alpha-RbAlF4 (P4/mbm): theory against experiment

Lattice constant c. Calculations give 6.415 Å with PBE. Experiment gives 6.283 Å (TlAlF4-related) and 6.282 Å (diffraction).

Lattice constant a. Calculations give 5.215 Å with PBE. Experiment gives 5.125 Å (diffraction), 5.123 Å (diffraction) and 5.138 Å (diffraction).

Volume. Calculations give 13.72 Å³/atom with PET-MAD-S 1.6 (machine-learned potential), 14.59 Å³/atom with PBE, 14.08 Å³/atom with HSE06 and 12.92 Å³/atom with LDA. In the lab it is 13.84 Å³/atom (diffraction).